{"formula": "Fe3Ta2Ti", "sg": "P4/mmm", "xc": "PBEsol+SOC", "density of states within about 0.2 eV of the Fermi level [states/eV per atom]": 0.789, "largest spin moment on one atom [μB]": 1.020, "largest orbital moment on one atom, in size [μB]": 0.040}
{"formula": "MoTaBa2O6", "sg": "Fm-3m", "case": "pressurized to 10 GPa", "xc": "DFT (PBEsol)", "volume [Å³ per atom]": 12.6}
{"formula": "Ti2Ag", "sg": "I4/mmm", "case": "-0.75% uniaxial strain along [001]", "xc": "DFT (PBEsol)", "volume [Å³ per atom]": 16.6}
{"formula": "Sr6AgIn", "sg": "I4/mmm", "case": "-0.75% uniaxial strain along [110]", "xc": "r2SCAN meta-GGA", "density of states within about 0.2 eV of the Fermi level [states/eV per atom]": 0.968, "energy relative to the unstrained cell [meV/atom]": 0.237, "uniaxial stress, positive in tension [GPa]": -0.173}
{"formula": "RhCs3F6", "sg": "R-3", "xc": "optB88-vdW", "energy relative to the C2/m structure [meV/atom]": -0.07}
{"formula": "Sn3GeSi8", "sg": "Cm", "case": "uniaxial strain ε = -1.5% along [001]", "xc": "r2SCAN meta-GGA", "density of states within about 0.4 eV of the Fermi level [states/eV per atom]": 0.083, "energy relative to the unstrained cell [meV/atom]": 1.979, "uniaxial stress, positive in tension [GPa]": -1.630}
{"formula": "Sn (tin)", "sg": "Cmcm", "case": "(001) biaxial strain, ε = +1.5%", "xc": "GFN1-xTB (tight binding)", "volume [Å³ per atom]": 37.7, "experimental value": "unstrained Sn (I41/amd): volume = 27.06 Å³/atom (298 K, diffraction)"}
{"formula": "Sc2TaFe2", "sg": "Cmmm", "xc": "DFT (PBEsol)", "volume [Å³ per atom]": 16.7}
{"formula": "ZnMnSrP", "sg": "P4/nmm", "xc": "r2SCAN meta-GGA", "remark": "doubtful: it includes the strain energy of another functional's geometry", "energy of formation [eV per atom]": -0.54}
{"formula": "HfS3 (hafnium trisulfide)", "sg": "P21/m", "case": "uniaxial strain ε = +3% along [100]", "xc": "HSE06+D3", "volume [Å³ per atom]": 21.0}
{"formula": "Zn2Ag3CuSi2S8", "sg": "P1", "case": "uniaxial strain ε = +1% along [010]", "xc": "HSE06 hybrid DFT", "computed smallest direct gap [eV]": 2.553}
{"formula": "high-pressure clinoenstatite (magnesium metasilicate)", "case": "(100) biaxial strain, ε = +2%", "xc": "DD-RSH-CAM", "computed smallest direct gap [eV]": 8.953, "median energy of the optical transitions [eV]": 17.16, "experimental value": "unstrained MgSiO3 (enstatite, Pbca): band gap = 8.8 eV (300 K, normal-incidence specular reflectance)"}
{"formula": "Al3CoAg2Mo2", "sg": "P4mm", "xc": "HSE06 hybrid DFT", "remark": "doubtful; without LO-TO splitting", "top optical phonon [cm⁻¹]": 371}
{"formula": "B19 PtTi", "sg": "Pmma", "xc": "DFT (PBEsol)", "reflectance at 589 nm [%]": 49.29, "extinction coefficient at 589 nm": 2.736, "refractive index at 193 nm": 1.567, "extinction coefficient at 193 nm": 2.445}
{"formula": "GaZnCu2Y4", "sg": "R-3m", "xc": "DFT-LDA", "remark": "doubtful: it includes the strain energy of another functional's geometry", "energy of formation [eV per atom]": -0.33}
{"formula": "MgCd2Te3", "sg": "Cc", "case": "+1% uniaxial strain along [010], other dimensions held", "xc": "DFT-LDA", "hole mass (harmonic mean over directions) [m_e]": 0.228}
{"formula": "Bi4CoFe4", "sg": "I4/m", "xc": "DFT (PBEsol)", "density of states within about 0.2 eV of the Fermi level [states/eV per atom]": 0.912, "spin polarisation near the Fermi level [%]": -44.10, "largest spin moment on one atom [μB]": 2.379}
{"formula": "HfTiP", "sg": "P-62m", "case": "+1% uniaxial strain along [11-20]", "xc": "HSE06 hybrid DFT", "computed band gap [eV]": 0.00}
{"formula": "Sc3RhCo2", "sg": "I4/mmm", "case": "at 1.5 GPa", "xc": "r2SCAN meta-GGA", "change in volume [%]": -1.294}
{"formula": "C16H22Br6F2As2Sn", "sg": "P-1", "xc": "HSE06+D3(BJ)", "volume [Å³ per atom]": 13.5}
{"formula": "VInBaF6", "sg": "P312", "xc": "DFT (PBEsol)", "volume [Å³ per atom]": 19.0}
{"formula": "PdNi3Nb8", "sg": "C2/m", "xc": "DFT (PBEsol)", "remark": "without LO-TO splitting", "top optical phonon [cm⁻¹]": 259}
{"formula": "Al6N5As", "sg": "R3", "case": "(0001) biaxial strain, ε = +0.5%", "xc": "DD-RSH-CAM", "computed smallest direct gap [eV]": 3.433}
{"formula": "cubic perovskite potassium cadmium fluoride", "case": "at the lattice parameters of RbCdF3", "xc": "DFT (PBEsol)", "mean electron mass [electron masses]": 0.44}
{"formula": "AlNbO4 (aluminum niobate)", "sg": "P2/c", "xc": "TPSS", "mean electron mass [electron masses]": 1.38}
{"formula": "VMnInF6", "sg": "P312", "case": "uniaxial strain ε = -1.2% along [11-20]", "xc": "rMS-RPBEl", "net moment [μB per atom]": 0.78}
{"formula": "AlIn3Sb2As2", "sg": "P3m1", "xc": "DFT (PBEsol)", "energy of formation [eV per atom]": -0.13}
{"formula": "GaCuNi3Ca2Si", "sg": "P3m1", "xc": "r2SCAN meta-GGA", "energy of formation [eV per atom]": -0.41}
{"formula": "inverse Heusler CoMn2Si", "sg": "F-43m", "xc": "r2SCAN meta-GGA", "density of states within about 0.2 eV of the Fermi level [states/eV per atom]": 0.983, "mean Fermi velocity [10⁵ m/s]": 2.900, "spin polarisation near the Fermi level [%]": -63.02, "largest spin moment on one atom [μB]": 3.234}
{"formula": "Nb2TiSiC4", "sg": "P3m1", "xc": "DFT (PBEsol)", "density of states within about 0.2 eV of the Fermi level [states/eV per atom]": 0.425, "shear modulus (Hill average) [GPa]": 48.90, "Young's modulus (Hill average) [GPa]": 135.0, "elastic constant C11 [GPa]": 287.6, "elastic constant C12 [GPa]": 139.7, "elastic constant C13 [GPa]": 173.6}
{"formula": "Zn4CoNb5", "sg": "P4/mmm", "xc": "PET-OMat-S (machine-learned potential)", "bulk modulus [GPa]": 137}
{"formula": "B20 manganese monosilicide", "case": "uniaxial strain ε = +1.5% along [001]", "xc": "DFT-LDA", "density of states within about 0.2 eV of the Fermi level [states/eV per atom]": 0.890, "spin polarisation near the Fermi level [%]": -16.52, "largest spin moment on one atom [μB]": 0.784, "experimental value": "unstrained MnSi (cubic B20, P213): ordered moment = 0.4 μB (for Mn, helimagnetic ordered state)"}